Calculated properties

PBE+U predicts that La₈Ni₃MnO₁₇ (space group C2) has a lattice constant a of 11.31 Å, a lattice constant b of 11.15 Å, a lattice constant c of 6.852 Å and a β of the conventional cell of 114.2 °.
GFN1-xTB (tight binding) gives InP ((001) biaxial strain, ε = -1%) (remark: without LO-TO splitting) a highest zone-center phonon of 338 cm⁻¹. In experiments on InP (F-43m), the highest zone-centre phonon is 304 cm⁻¹ (at room temperature, by Raman scattering, on a single crystal).
DFT-PBE predicts that CoCuIn₂ (space group P4/mmm) (remark: not the ground state) has a magnetic moment of 0.17 μB per atom.
DFT-PBEsol gives Mg3ZnO4 (space group Cmmm) a volume of 9.4 Å³ per atom.